Within PBEsol+U+SOC, Zn₂Ca₃Eu in P4mm is found to have a calculated E_gap of 0.0 eV.
Zn₂Sr₃Ca in P4mm was studied in PBEsol, where its calculated E_gap equals 0.0 eV.
Within r²SCAN, InIr in Pm3̄m is found to have a calculated E_gap of 0.0 eV.
Within HSE12s, chalcopyrite ZnSnAs2 in I-42d is found to have a calculated E_gap of 0.8 eV. Experimentally, it has a band gap of 0.7 eV (polycrystal, thermal gap from Arrhenius slope of high-temperature conductivity).